{"compound": "CuSiO3·H2O", "space_group": "R-3", "method": "BEEF-vdW", "calculated Eg [eV]": 0.89, "lab value": "band gap 3.8 eV (rhombohedral dioptase, hexahydrate, powder, 300 K, UV-VIS reflectance)"}
{"compound": "CdCl2-type NiI2", "space_group": "R-3m", "method": "HSE06+D3", "calculated Eg [eV]": 2.27, "lab value": "optical gap 1.25 eV (charge-transfer gap)"}